Calculations on Cs<sub>4</sub>Mo<sub>3</sub>Re<sub>2</sub>O<sub>18</sub> (C2/c) with r2SCAN yield an E<sub>form</sub> of -2.1 eV per atom.
Calculations on γ′-V<sub>2</sub>O<sub>5</sub> with HSE06 yield a theoretical direct band gap of 3.14 eV. As measured, V2O5 (Pmmn) has a smallest direct gap of 2.3 eV (powder, diffuse reflectance).
Calculations on SO<sub>2</sub> (Aea2) with r2SCAN+rVV10 yield an E<sub>form</sub> of -1.1 eV per atom.
With r2SCAN, we obtain for YThCu<sub>4</sub> (Imm2) an E<sub>form</sub> of -0.2 eV per atom.
With r2SCAN, we obtain for La<sub>2</sub>ThO<sub>4</sub>Te (P4/mmm) a conduction-band density of states effective mass of 0.73 m0, an effective electron mass m<sub>n</sub>* in the direction of lowest mass of 0.64 m0, an electron effective mass in the heaviest direction of 1.22 m0, an interband spacing to the next-higher band at the electron band edge of 0.34 eV, a hole density-of-states effective mass of 4.37 m0 and a smallest principal effective mass of holes of 0.45 m0.
With Boltzmann equation in PET-MAD, on a structure that the potential relaxed and DFT didn't, we obtain for ThAgAsO (P4/nmm) (temperature: 300) an average κ<sub>L</sub> at 300 K (MLIP, BTE) of 3.08 W/(m·K), a largest principal value of the lattice thermal conductivity tensor at 300 K (machine learning interatomic potential, phonon BTE) of 3.94 W/(m·K), a lowest principal lattice thermal conductivity (LTC) at 300 K from a phonon BTE calculation with a machine learning potential (MLP) of 1.34 W/(m·K), a κ<sub>ph</sub> anisotropy ratio (max/min, 300 K, MLFF + BTE) of 2.93, a MLIP-BTE average κ<sub>lat</sub> at 300 K with no isotope scattering of 3.08 W/(m·K) and an average fractional linewidth Γ/ω at T = 300 K from the phonon BTE with an ML potential of 2.8 %.
With r2SCAN, we obtain for Zn<sub>2</sub>(SO<sub>4</sub>)S (I-42d) an E<sub>form</sub> of -1.4 eV per atom.
With rev-vdW-DF2, we obtain for LaOI (P4/nmm) an E<sub>form</sub> of -2.9 eV per atom.
Calculations on K2MoCl6 (I4/mmm) with r2SCAN+rVV10 yield a volume per atom of 26 Å³/atom. When K2MoCl6 (Fm-3m) is measured, the volume is 26.55 Å³/atom (diffraction).
With a learned potential, at 300 K with vibrations, on a structure that the potential relaxed and DFT didn't, we obtain for CuZn2Ga (Pnma) a vibrationally corrected equilibrium volume at 300 K (machine learning interatomic potential) of 14.39 Å³/atom.
With r2SCAN+rVV10, we obtain for CdGaCl<sub>5</sub> (I-4) a volume per atom of 24 Å³/atom.
Calculations on K3Cu4Se4 (C2/m) (wavelength: 633, thickness: 10) with r2SCAN yield a minimum principal-axis plasma energy ħω_p,min of 0.12 eV, a spectral width of the transparent region above the lowest plasmon frequency of 0.09 eV, a spectral reflectance at 633 nm of 17 %, a plasmonic quality factor −ε<sub>1</sub>/ε<sub>2</sub> at 633 nm of 0.00, a L* of 50 and an a* value of -2.
Calculations on antiperovskite Ti3InC (Pm-3m) with PBEsol yield a resistivity anisotropy ρ<sub>max</sub>/ρ<sub>min</sub> of 1.00, a phonon-limited resistivity along the most conductive direction at 300 K of 39.90 micro-ohm cm, a resistivity of a square wire of width 8 nm at 300 K of 61.6 micro-ohm cm, a τ<sub>Drude</sub>(300 K) of 15.3 fs, a plasma frequency (PBEsol) of 2.83 eV and a Ziman resistivity ρ<sub>e</sub>-ph at T = 77 K of 4.82 micro-ohm cm.
Calculations on ScPtP (Pnma) with r2SCAN yield a plasmonic quality factor −ε<sub>1</sub>/ε<sub>2</sub> at 532 nm of 0.00, a spectral reflectance at 532 nm of 50 % and a daylight transmittance at a film thickness of 10 nm of 20 %.
Calculations on CuRhO2 (P63/mmc) with r2SCAN yield a ρ<sub>calc</sub> of 7.04 g/cc, an energy relative to competing phases of -38 meV atom⁻¹ and a cohesive energy of the solid of 4.56 eV per atom.
With r2SCAN+rVV10, we obtain for ZrGeP<sub>4</sub> (I4/mcm) an E<sub>form</sub> of -0.3 eV per atom.
Calculations on KScO<sub>2</sub> (R-3m) with a calculation of effective masses (r2SCAN on HSE06's structure, without spin-orbit coupling) yield a smallest principal effective mass of holes of 1.18 m0, a maximum eigenvalue of the hole effective-mass tensor of 8.55 m0, an energy separation to the next band at the valence band maximum of 0.00 eV, a closest approach in energy of the next band to the lowest conduction band in the vicinity of the CBM of 2.04 eV and a minimum VB1–VB2 splitting over states near the VBM of 0.00 eV.
With r2SCAN, we obtain for pyrite-type PbO<sub>2</sub> a bulk modulus B<sub>0</sub> of 161 GPa. When PbO2 (P42/mnm) is measured, the bulk modulus is 170 GPa.
With r2SCAN, we obtain for KNaMg2F6 (R3) (remark: without LO-TO splitting) a top zone-centre optical mode of 520 1/cm.
Calculations on BiRuTe (P2<sub>1</sub>/c) with r2SCAN yield an E<sub>form</sub> of -0.2 eV per atom.
With HSE06+D3, we obtain for In<sub>3</sub>Se<sub>2</sub>Cl<sub>5</sub> (P3) a theoretical direct band gap of 3.28 eV, a ρ<sub>calc</sub> of 4.37 g/cc and an energy relative to competing phases of 26 meV atom⁻¹.
With r2SCAN+rVV10, we obtain for AlPS4 (P222) an E<sub>form</sub> of -0.7 eV per atom.
With r2SCAN, we obtain for SrPO<sub>3</sub>F (P2<sub>1</sub>/c) a theoretical bandgap of 5.8 eV.
Calculations on Li2ZnSe2 (P3m1) with DD-r2SCANH with spin-orbit coupling yield a theoretical bandgap of 3.0 eV.
With HSE06, we obtain for ScSnCl<sub>4</sub>F (C2) a theoretical direct band gap of 4.04 eV.
With HSE06, we obtain for Zn<sub>3</sub>SeS<sub>2</sub> (Cmc2<sub>1</sub>) a theoretical direct band gap of 2.72 eV, a ρ<sub>calc</sub> of 4.47 g/cc and an energy relative to competing phases of 12 meV atom⁻¹.
Calculations on YB5C (P4mm) (wavelength: 633, thickness: 10) with PBEsol yield an α<sub>sol</sub> (flat surface) of 39 %, a daylight transmittance at a film thickness of 10 nm of 54 %, a photon-energy span of the hyperbolic band of 0.00 eV and a reflectance contrast between polarisations at 633 nm of 30 points.
Calculations on MoO<sub>2</sub> (I4<sub>1</sub>/amd) with r2SCAN yield an E<sub>form</sub> of -1.9 eV per atom. As measured, MoO2 (P21/c) has a formation enthalpy of -588 kJ/mol (298 K).
Calculations on Li<sub>4</sub>MnZr<sub>2</sub>Br<sub>12</sub> (P-31m) with a learned potential, at 300 K with vibrations, on a structure that the potential relaxed and DFT didn't yield a vibrationally corrected equilibrium volume at 300 K (machine learning interatomic potential) of 25.64 Å³/atom.
Calculations on tetragonal Lu2AgCuTe4 (P-4) with r2SCAN, of the electrons alone, at long wavelengths yield an optical birefringence of 0.149 and an optical index n of 3.215.
With r2SCAN+rVV10, from the optical spectrum, we obtain for Zr<sub>2</sub>N<sub>2</sub>Po (P6<sub>3</sub>/mmc) an intraband plasma frequency of 3.02 eV.
With r2SCAN+rVV10, we obtain for AuScGeTe<sub>3</sub> (R3m) a lowest optical phonon frequency of -26 1/cm and a frequency of the highest optical mode at the Γ point (LO–TO splitting included) of 251 1/cm.